Computed values

formula, space group, case, experiment, method, remark, result
Na3Cr2H9, "R3m, no. 160", -, -, r2SCAN, -, density 1.97 g/cm³; cohesive energy 2.38 eV/atom
bixbyite vanadium(III) oxide, -, -, V2O3 (C2/c): band gap = 0.6 eV (at an unstated temperature), r2SCAN, -, computed band gap 0.00 eV
LaThO2N, "P3m1, no. 156", -, -, r2SCAN, -, net moment 0.00 μB/atom
CoPd3Al6, "P3m1, no. 156", -, -, r2SCAN, -, energy of formation -0.68 eV/atom
Na2FeO3, "Fdd2, no. 43", -, -, r²SCAN+U, -, energy of formation -1.62 eV/atom
TiCu2Zn3, P-3m1, -, -, r2SCAN, -, density 7.53 g/cm³; energy above competing phases 66 meV/atom; cohesive energy 2.94 eV/atom; states at Fermi level 0.38 per eV per atom
lithium titanium silicate, "P-1, no. 2", -, -, r2SCAN, -, density 2.93 g/cm³; cohesive energy 5.86 eV/atom
Na2Ni3O6, Cm, -, -, r²SCAN+U, -, net moment 0.00 μB/atom
KNdTe4, "P4/nbm, no. 125", -, -, PBE, -, density 5.30 g/cm³; energy above competing phases 9 meV/atom
LiCaCoF6, "C2/c, no. 15", -, -, r²SCAN+U, -, density 3.33 g/cm³; energy above competing phases 7 meV/atom
DyRh4In3, "P4/mmm, no. 123", -, -, r2SCAN, 4f moments left out, net moment 0.00 μB/atom
La2MgMnO6, I4/m, -, -, PBE, -, net moment 0.00 μB/atom
orthorhombic tungsten diphosphide, -, -, -, r2SCAN, -, net moment 0.00 μB/atom
PON, Cmmm, no spin, "PON (alloy, I-42d): formation enthalpy = -371.7 kJ/mol (298 K, high-temperature solution calorimetry in sodium molybdate melt)", r2SCAN, -, energy of formation -0.90 eV/atom
BaCdO2, "Pnma, no. 62", -, -, r²SCAN+rVV10, -, shear modulus 42 GPa; Young's modulus 111 GPa
NaLiZn2N2, "R-3m, no. 166", -, -, r2SCAN, -, energy of formation -0.18 eV/atom